First-principles data

According to r2SCAN+rVV10, CuAu-ordered CuAlSe2 [P-4m2] has a volume of 21.3 Å³ per atom. Experimentally, CuAlSe2 (I-42d) has a volume of 21.54 Å³/atom (diffraction).
At the r²SCAN level, monoclinic TlBiNiMnO6 [#7] shows a volume of 11.2 Å³ per atom.